DFT results

formula & space group & system & functional & remark & result & experiment \\
\hline
CN$_{2}$NbTa$_{2}$ & #38 & - & LDA & - & average volume per atom 11.3 Å³ per atom & - \\
ordered TaAs$_{0.5}$P$_{0.5}$ & #44 & - & LDA & doubtful: it includes the strain energy of another functional's geometry & heat of formation -0.83 eV per atom & - \\
InSbTe$_{3}$ & - & V$_{Sb}$[0] defect in a sheet, 20 atoms/cell & PBE & - & calculated E$_{LUMO}$ − E$_{HOMO}$ 0.000 eV & - \\
Mg4ZnO5 & I4/m & - & PBE & - & unit cell dimension a 6.753 angstrom; cell length c 4.266 angstrom & - \\
Suzuki phase Cl$_{8}$MnNa$_{6}$ & - & - & PET-OMat-S (machine-learned potential) & - & modulus of rigidity (Hill average) 12.20 GPa; modulus of elasticity (Hill average) 30.72 GPa; C$_{11}$ 40.07 GPa; C$_{12}$ 11.87 GPa; C$_{44}$ 11.07 GPa; Poisson's ratio ν$_{H}$ in the Hill approximation 0.259 & - \\
Mo$_{2}$TaW & #35 & - & r2SCAN & - & average volume per atom 16.2 Å³ per atom & - \\
GaInO$_{3}$ & #161 & Pb$_{In}$ defect, 25% Pb substitution & PBE & doubtful: the moment doesn't fit the electron count, so bands are partly filled on this k-mesh & total spin moment per cell 0.875 Bohr magnetons; maximum local spin moment 0.150 Bohr magnetons & - \\
CoCuSi$_{2}$(010) surface & #31 & 15.6 Å slab & LDA & - & average DOS within approximately ±0.2 eV of the Fermi level 0.426 states/eV per atom & - \\
CdMgO2 & R-3m & - & PBE & - & average volume per atom 11.6 Å³ per atom & - \\
Ag$_{2}$ClCuS$_{3}$Te & #8 & - & PET-OMat-S+D3(BJ) (machine-learned potential) & - & incompressibility 46 GPa & - \\
beta-PbO & Pbcm & Al substituting for Pb, 1 in 16 & LDA & - & calculated maximum gap around the Fermi energy 1.629 eV; calculated E$_{LUMO}$ − E$_{HOMO}$ 0.000 eV & undoped PbO (massicot (β), Pbcm): band gap 2.8 eV (approximate value) \\
ordered InP$_{0.6}$As$_{0.4}$ & #160 & - & PBEsol & - & heat of formation -0.20 eV per atom & - \\
BaNb$_{2}$O$_{6}$ (barium metaniobate) & #162 & - & r2SCAN & - & heat of formation -3.11 eV per atom & - \\
ordered Si$_{0.5}$Ge$_{0.5}$ & #156 & S$_{Ge}$ defect (site 1 of 3), sublattice concentration 1/12 & r2SCAN & doubtful: it includes the strain energy of another functional's geometry & substitution energy 1.32 eV & - \\
InGaPAs & - & (11-20) film, about 8 Å thick (on the ordered crystal's own axes), with N for the outermost As & PBE & - & ionization potential (IP) 5.19 eV & - \\
C$_{3}$Si$_{5}$(11-20) surface & #160 & 4.8 Å slab & non-SCC DFTB (tight binding) & - & γ$_{surf}$ 1.52 J m⁻² & - \\
TiNiSn (titanium nickel tin) & #119 & ε$_{biaxial}$ = +0.75%, strain plane (001) & mBJ & - & calculated maximum gap around the Fermi energy 0.359 eV; calculated E$_{LUMO}$ − E$_{HOMO}$ 0.359 eV & - \\
YCl3 & C2/m & - & rVV10 & doubtful & electron effective mass m* 1.18 m₀ & - \\
Al$_{3}$As$_{2}$Sb & #8 & Be$_{Al}$ defect (next to 3 As and 1 Sb), sublattice concentration 1/15 & PBE & - & substitution energy 1.02 eV & - \\
Heusler AlAu$_{2}$Mn & - & - & LDA (VWN) & - & magnetic moment per atom 0.95 μ_B/atom & saturation moment per atom 1.05 μB (L2_1) \\
Lu2Zn17 & R-3m & Ga substituting for Zn (10-fold site), 1 in 34 & PBEsol & - & substitution energy 0.22 eV & - \\
CuAu-type In$_{0.5}$Ga$_{0.5}$As & - & V$_{Ga}$[0] defect, 32 atoms/cell & PBEsol & - & average outward displacement of the defect's nearest neighbors -0.303 angstrom; maximum host-atom displacement Δr$_{max}$ 0.316 angstrom & - \\
InSbSeTe$_{2}$ & #160 & freestanding sheet, layer count 1 & LAK & doubtful & electron affinity χ 4.71 eV & - \\
Ni$_{4}$O$_{8}$SiTi & #216 & Sb$_{Ni}$ defect, sublattice concentration 1/8 & PBEsol & - & average nearest-neighbor distance at the 6-coordinate dopant site 2.239 angstrom; relative change in volume per atom 5.908 % & - \\
corundum-type vanadium(III) oxide & #167 & - & PBE & - & magnetic moment per atom 0.45 μ_B/atom & - \\
CGeSi$_{2}$ & #156 & - & PBE & - & average DOS within approximately ±0.4 eV of the Fermi level 0.181 states/eV per atom & - \\
rock-salt CsBr & Fm-3m & (001) surface, 7.2 Å film & LDA & - & ionization potential (IP) 5.66 eV & CsBr (Pm-3m): ionisation energy 7.29 eV (photoelectric threshold) \\
Nb$_{2}$C (niobium subcarbide) & #62 & (100) surface plane, 5.4 Å slab & PBE & - & average DOS within approximately ±0.2 eV of the Fermi level 0.958 states/eV per atom & - \\
GePdPtSi(100) surface & #31 & 7.2 Å slab & SCAN & doubtful: it includes the strain energy of another functional's geometry & γ$_{surf}$ 1.48 J m⁻² & - \\
ordered Mg$_{0.2}$Zn$_{0.8}$S(100) surface & #44 & 5.7 Å slab & r2SCAN & - & calculated E$_{g}$^dir 3.137 eV & - \\
CdSSeZn & #156 & at a (0001) biaxial strain of -1.5%, indices referred to the ordered structure's axes & PBE & - & calculated maximum gap around the Fermi energy 0.633 eV; calculated E$_{LUMO}$ − E$_{HOMO}$ 0.633 eV & Cd0.5Zn0.5S0.5Se0.5 (wurtzite, P63mc): band gap 2.45 eV (film, 300 K, optical transmission) \\
SrMgHfTiO6 & Pmmm & - & LAK & - & electron effective mass m* 0.50 m₀ & - \\